- tungsten molybdenum chromium carbide (WMoCr2C2) [Pm, #6]: HSE06 cell volume per atom 10.9 Å3/atom
- Nb: TM cell volume per atom 17.8 Å3/atom [measured: volume 18.07 Å³/atom (diffraction)]
- intermetallic MgIn2Ga [I-4m2, #119]: MACE-MPA-0 (machine-learned potential) cell volume per atom 23.3 Å3/atom
- Mg3O8Si2Sn [C2/m, #12], biaxially strained by +2% in the (100) plane: HSE06 cell volume per atom 12.3 Å3/atom
- intermetallic VNi2Al [P4/mmm, #123], biaxially strained by +2% in the (001) plane: vdW-DF-cx cell volume per atom 11.8 Å3/atom
- intermetallic Sc4PtNi2In [R-3m, #166]: r²SCAN cell volume per atom 17.9 Å3/atom
- intermetallic UPt2Sn [P6_3/mmc, #194]: PET-OMat-S (machine-learned potential) (remark: doubtful: it relaxed to a cell whose proportions differ from the given one's by over 8%) cell volume per atom 22.5 Å3/atom
- tungsten molybdenum niobium selenide (WMo2NbSe8) [P3m1, #156]: vdW-DF2 cell volume per atom 23.9 Å3/atom
- Sc2InB2N5 [P-1]: PBEsol cell volume per atom 10.6 Å3/atom
- intermetallic ErTi2Ga4 [I4/mmm, #139]: SevenNet-0 (machine-learned potential) cell volume per atom 17.7 Å3/atom [measured: volume 17.57 Å³/atom (diffraction)]
- intermetallic MnFe2Pd2Ni7 [Pmm2, #25]: PBEsol cell volume per atom 11.5 Å3/atom
- SrCaO2 [P-3m1]: MACE-MPA-0 (machine-learned potential) cell volume per atom 15.9 Å3/atom
- C2H12Ga2N2 [P2_1/c, #14]: HSE06+D3 cell volume per atom 9.7 Å3/atom
- vanadium nitride (V4N3) [R-3m, #166]: PET-MAD-S 1.6 (machine-learned potential) cell volume per atom 9.4 Å3/atom
- sodium zinc bromide (Na2ZnBr4) [Cmmm, #65]: PBEsol cell volume per atom 27.8 Å3/atom [measured: Na2ZnBr4 (Pnma): volume 29.81 Å³/atom (diffraction)]
- iron copper sulfide (FeCu4S5) [I-4, #82]: PBEsol cell volume per atom 16.9 Å3/atom
- chromium vanadium titanium nitride (CrVTiN3) [P3m1, #156]: SOGGA11 (remark: not the ground state) cell volume per atom 9.0 Å3/atom
- AuI [Cmcm]: rev-vdW-DF2 (remark: doubtful: it relaxed to a cell whose proportions differ from the given one's by over 8%) cell volume per atom 33.8 Å3/atom [measured: AuI (P42/ncm): volume 32.48 Å³/atom (diffraction)]
- Au2Cu2HfIn2Ti [I-4, #82]: BEEF-vdW cell volume per atom 18.5 Å3/atom
- C7H4BrNS [P21]: HSE06+D3 cell volume per atom 13.2 Å3/atom
- CaHfNaNbO6 [F-43m, #216]: r²SCAN cell volume per atom 12.9 Å3/atom
- intermetallic RuAl2 [I4/mmm, #139], biaxially strained by -1.5% in the (100) plane: HSE06 cell volume per atom 13.3 Å3/atom
- CdMgSSe [R3m, #160]: r²SCAN cell volume per atom 25.7 Å3/atom
- intermetallic Nb3MoAl4 [Pmm2, #25]: SevenNet-0 (machine-learned potential) cell volume per atom 16.7 Å3/atom
- Cu3SSe3V [R3m, #160]: r²SCAN cell volume per atom 21.1 Å3/atom
- CaNPb2Sb [P4/mmm, #123]: OFR2 cell volume per atom 24.1 Å3/atom
- intermetallic CoPtCu6 [P-6m2, #187]: r²SCAN cell volume per atom 12.1 Å3/atom
- rubidium lithium rhodium fluoride (Rb2LiRhF6) [Fm-3m, #225]: HSE06 cell volume per atom 14.2 Å3/atom
- CsCl-type RuV, under 4 GPa: vdW-DF-cx cell volume per atom 13.1 Å3/atom [measured: RuV (Pm-3m) at ambient pressure: volume 13.50 Å³/atom (diffraction)]
- intermetallic MgLuNi4 [F-43m, #216]: PBEsol cell volume per atom 13.4 Å3/atom
- calcium copper cadmium phosphide (Ca3Cu2Cd2P4) [P-3m1, #164]: r²SCAN cell volume per atom 20.1 Å3/atom
- SnGe4Se5 [C2/m], +1% uniaxial strain along [100]: PBEsol cell volume per atom 22.5 Å3/atom